Calculated properties

aluminum tantalate [P-4m2], P = 4 GPa / r2SCANh / computed bandgap energy 4.3 eV
HfZrSi8C10 [Cm] / DFT-PBE / hole conductivity effective mass (directional harmonic mean) 0.735 m0
wurtzite-stannite copper cadmium germanium sulfide [Pmn21] / MACE-MPA-0+D3(BJ) (machine-learned potential) / average volume per atom 20 Å^3/atom [measured: volume 19.85 Å³/atom (diffraction)]
SnGe2STe2 [Cm], +1% uniaxial strain along [010] / DFT (LDA) / computed bandgap energy 0.5 eV
CoCu [P-6m2], biaxial ε_∥ = +0.75%, (10-10) plane / DFT-r2SCAN / magnetic moment 0.9 μB/atom
Mn2NiCdSb2 [R3m], biaxial ε_∥ = -1%, (10-10) plane / DFT-PBEsol / unit-cell parameter c 25.84 angstrom / ρ_calc 7.324 g cm⁻³ / mean nearest-neighbour (NN) spacing 2.561 angstrom / shortest center-to-vertex distance in the Sb coordination polyhedron 2.466 angstrom / maximum first-shell Sb–neighbour separation r_max 2.968 angstrom / relative change in the (10-10) interplanar spacing 1.234 %
RbAgAu6S4 [Cm] / DFT-PBEsol / hole conductivity effective mass (directional harmonic mean) 1.761 m0
ScAl3O6 [Cm], biaxial ε_∥ = +1.2%, (100) plane / CHGNet 0.3.0 (machine-learned potential) / strain energy 2.331 meV atom⁻¹ / mean biaxial stress (tension positive) 2.925 GPa
cerium tritelluride, isolated sheet / DFT (LDA) / largest single-site spin moment (m_max) 0.620 μ_B
mercuric oxide [P63mc] / DFT-PBEsol (remark: without LO-TO splitting) / highest phonon wavenumber at q = 0 (without LO–TO splitting) 292 cm^-1
rutile iron(II) fluoride [P42/mnm] / PBE0 / computed min. direct gap 4.690 eV / largest single-site spin moment (m_max) 3.726 μ_B [measured: ordered moment 4.05 μB (for Fe, at a low temperature)]
Zr2Pd3AlCl2 [I-4m2], P = 2 GPa / r2SCAN+D3(BJ)-ATM / average DOS within approximately ±0.2 eV of the Fermi level 0.466 states/eV per atom
B20 RuGe [P213], P = 4 GPa / DFT-r2SCAN / melting temperature 1749 K [measured: RuGe (P213) at ambient pressure: melting point 1778 K (differential thermal analysis)]
Pb2AlNbO6 [P4/mmm], biaxial ε_∥ = +1.5%, (001) plane / DFT (LDA) / computed bandgap energy 0.6 eV
rutile VO2 [P42/mnm], +2.4% uniaxial strain along [001] / DFT-PBEsol / average volume per atom 10 Å^3/atom [measured: unstrained VO2 (P42/mnm): volume 9.77 Å³/atom (diffraction)]
In2GaAs3 [Imm2] / PET-MAD-S 1.6 (machine-learned potential) / average volume per atom 26 Å^3/atom
SrBiO2I [Cmcm], biaxial ε_∥ = +0.5%, (010) plane / DFT-PBEsol / maximum first-shell I–neighbour separation r_max 4.509 angstrom / relative change in the (010) interplanar spacing -0.507 %
NbZr2O6 [P-3m1], +3.6% biaxial (0001) strain at constant perpendicular cell length / DFT-PBEsol / strain energy 44.41 meV atom⁻¹ / mean biaxial stress (tension positive) 17.26 GPa
A15 Ta3Si [Pm-3n] / DFT-r2SCAN / lowest zone-center optical phonon frequency (negative if imaginary) -31.09 cm^-1
Ni2Cu3Al [Pm], biaxial ε_∥ = -2.4%, (001) plane / PET-OMat-S (machine-learned potential) / strain energy 13.85 meV atom⁻¹ / mean biaxial stress (tension positive) -8.241 GPa
Al4AsSb3 [Cmmm] / DFT-PBEsol / formation energy from the elements 0.1 eV atom⁻¹
crednerite CuMnO2, uniaxial strain ε = -0.75% along [010] / DFT-PBEsol (remark: doubtful) / average lateral strain 0.132 %
Sn2CGe [Pmn21], P = 3 GPa / PET-OMat-S (machine-learned potential) / average volume per atom 21 Å^3/atom
Ga4N [Pm-3m] / PET-OMat-S (machine-learned potential) / lowest zone-center optical phonon frequency (negative if imaginary) -140.3 cm^-1
NaSrV2F11 [I4/m] / PBE+U / average volume per atom 12 Å^3/atom
RuCoNiSi6 [P3m1], +1% biaxial strain in the (0001) plane / PET-OMat-S (machine-learned potential) / strain energy 1.350 meV atom⁻¹ / mean biaxial stress (tension positive) 1.656 GPa
ZnHg2STe2 [P3m1] / DFT-PBEsol / lowest zone-center optical phonon frequency (negative if imaginary) 18.29 cm^-1
W6PtAl [Pm-3], +1% biaxial strain in the (001) plane / revPBE / computed bandgap energy 0.0 eV
alpha-SnS [Pnma], +3% biaxial strain in the (100) plane / GW (G₀W₀@PBE) (remark: doubtful) / computed min. direct gap 1.423 eV [measured: unstrained SnS (alpha-SnS, orthorhombic Pnma): smallest direct gap 1.3 eV (single crystal, 300 K, spectroscopic ellipsometry)]
In2GaAlN4 [P3m1], biaxial ε_∥ = -1.6%, (0001) plane / DFT-PBEsol / relative change in the (0001) interplanar spacing 0.950 %
magnesium tungstate [Cmcm] / DFT-PBEsol / lowest zone-center optical phonon frequency (negative if imaginary) 87.92 cm^-1
rock-salt vanadium carbide / DFT-PBE / bulk modulus B 312 GPa